Computed values

According to r²SCAN, MgTl2FeF6 (Cmmm) has a largest local magnetic moment (spin contribution) of 3.720 μB. In experiments on ScN (Fm-3m), the volume is 11.39 Å³/atom (diffraction). According to SevenNet-l3i5 (machine-learned potential), ScN (P-6m2) has a cell volume per atom of 12 A^3/atom. According to rVV10, MoAl2 (I4/mmm, tetragonal) has an electronic density of states near the Fermi level (within about 0.2 eV) of 0.944 states/eV per atom and a ⟨vF⟩ of 3.089 10⁵ m/s. Experiment gives GaAs (F-43m) an electron mass of 0.066 m_e. According to GGA-PBE, zinc-blende GaAs has an average electron effective mass of 0.03 mₑ. At the PBE+U level, CaFe2Al2O7 (R-3c, rhombohedral) shows a lattice parameter a of 5.436 angstrom and a c of 47.22 angstrom. According to GGA-PBE, GaSe (P6_3/mmc, hexagonal) (+2% equibiaxial strain in (11-20)) has an electronic density of states near the Fermi level (within about 0.2 eV) of 0.309 states/eV per atom, an energy difference ΔE with respect to the unstrained lattice of 6.114 meV per atom and a mean in-plane stress σ∥ (positive = tensile) of 2.373 GPa. According to GGA-PBE, HfNbCN (P-6m2) has a cell volume per atom of 14 A^3/atom. At the EAM (force field) level, FeCo2Ni3 (P4mm, tetragonal) shows a cell volume per atom of 11 A^3/atom. At the LDA level, SnSi2C3 (I-4m2, tetragonal) shows a single-crystal elastic constant C13 of 126.2 GPa, a single-crystal elastic constant C33 of 332.1 GPa and a single-crystal elastic constant C44 of 195.6 GPa. At the optB88-vdW level, ZrHfSiO6 (P2) shows a computed smallest direct gap of 4.707 eV. At the PET-OMat-S (machine-learned potential) level, HfTiAl3C4 (P-6m2, hexagonal) shows an isotropic shear modulus μ (Hill approximation) of 140.3 GPa, a Hill Young's modulus EH of 337.1 GPa, a single-crystal elastic constant C11 of 389.1 GPa, a single-crystal elastic constant C12 of 128.9 GPa, a single-crystal elastic constant C13 of 86.58 GPa and a single-crystal elastic constant C33 of 325.0 GPa. At the CHGNet 0.3.0 (machine-learned potential) level, GeSi5 (Imm2) (+1% uniaxial strain along [001]) shows a minimum optical phonon frequency ω_min at the Γ point (imaginary modes negative) of 117.3 cm^-1.